Computed values

Q: What does PBEsol give for Cu4P2BrCl (I-4)?
A: The average volume per atom is 18.7 Å^3/atom.

Task: estimate the PET-MAD-S 1.6 (machine-learned potential) result for BeHg2ZnTe4 (R3m, no. 160).
Answer: average volume per atom 30.4 Å^3/atom

Q: What does rSCAN give for SrMg6Al2 (P4/mmm) (-0.75% biaxial strain in the (001) plane)?
A: The average volume per atom is 24.1 Å^3/atom.

Task: estimate the PBEsol result for La3TaS7 (Cmcm).
Answer: average volume per atom 22.8 Å^3/atom

Q: What does PBEsol give for Ca2Cr2O5 (P4/mmm, no. 123) (remark: not the ground state)?
A: The average volume per atom is 11.4 Å^3/atom.

Task: estimate the MACE-MPA-0 (machine-learned potential) result for AgCu5 (P2/m, no. 10).
Answer: average volume per atom 13.1 Å^3/atom

Task: estimate the HSE06 result for lead sulphide (PbS) (Amm2, no. 38) (+0.5% (001) biaxial strain).
Answer: average volume per atom 33.1 Å^3/atom
Measurements on unstrained PbS (Fm-3m) find a volume of 25.86 Å³/atom (120 K, diffraction).

Task: estimate the PET-OMAD-S (machine-learned potential) result for GePb11 (P31m, no. 157).
Answer: average volume per atom 39.6 Å^3/atom

Task: estimate the PET-MAD-S 1.6 (machine-learned potential) result for beta-MoB (Cmcm) (+0.5% biaxial strain in the (100) plane).
Answer: average volume per atom 10.4 Å^3/atom
In experiments on unstrained MoB (I41/amd), the volume is 10.23 Å³/atom (diffraction).

Task: estimate the LDA result for CBrN (R3m, no. 160).
Answer: average volume per atom 19.0 Å^3/atom

Task: estimate the PBEsol result for RuO2 (P42/mnm) (+1% biaxial strain in the (110) plane).
Answer: average volume per atom 10.4 Å^3/atom
Measurements on unstrained RuO2 (P42/mnm) find a volume of 10.45 Å³/atom (diffraction).

Task: estimate the r2SCAN result for Pb3SnSe2Te2 (P4/mmm) (-0.75% uniaxial strain along [110]).
Answer: average volume per atom 31.4 Å^3/atom

Q: What does rigid-ion Morse (force field) give for ZnSiO3 (R32) (-1% biaxial strain in the (0001) plane)?
A: The average volume per atom is 8.8 Å^3/atom.
In experiments on unstrained ZnSiO3 (C2/c), the volume is 11.05 Å³/atom (diffraction).

Task: estimate the PBEsol result for Co5Cu (P2/m) (-1.5% biaxial strain in the (010) plane).
Answer: average volume per atom 10.3 Å^3/atom

Task: estimate the PBEsol+SOC result for UCoGa5 (P4/mmm, no. 123) (+2% [001] uniaxial strain).
Answer: average volume per atom 16.6 Å^3/atom
Experimentally, unstrained UCoGa5 (P4/mmm) has a volume of 17.21 Å³/atom (diffraction).

Task: estimate the r2SCAN result for AuCrTe2 (Cm, no. 8) (remark: not the ground state).
Answer: average volume per atom 26.1 Å^3/atom

Q: What does r²SCAN+D3(BJ) give for GaAl2P3 (Cc, no. 9)?
A: The average volume per atom is 20.2 Å^3/atom.

Q: What does r2SCAN give for Ga5AlAs4Sb2 (P3m1, no. 156) (-2.4% (0001) biaxial strain)?
A: The average volume per atom is 23.8 Å^3/atom.

Q: What does LDA give for Ga4AlN2Sb3 (R3m, no. 160)?
A: The average volume per atom is 20.7 Å^3/atom.

Q: What does PBEsol give for AuNiSn4 (I-4m2, no. 119)?
A: The average volume per atom is 22.0 Å^3/atom.

Q: What does optB88-vdW give for LiTaTe2 (P6_3/mmc, no. 194)?
A: The average volume per atom is 23.2 Å^3/atom.

Task: estimate the LDA result for CaMoO4 (I41/a) (at 16 GPa).
Answer: average volume per atom 10.8 Å^3/atom
When CaMoO4 (I41/a) at ambient pressure is measured, the volume is 12.99 Å³/atom (298 K, diffraction).

Task: estimate the SevenNet-0 (machine-learned potential) result for TlScF6 (R-3, no. 148) (remark: doubtful: it relaxed to a cell whose proportions differ from the given one's by over 8%).
Answer: average volume per atom 18.3 Å^3/atom

Q: What does r2SCAN give for WCrO6 (P4/nmm)?
A: The average volume per atom is 14.0 Å^3/atom.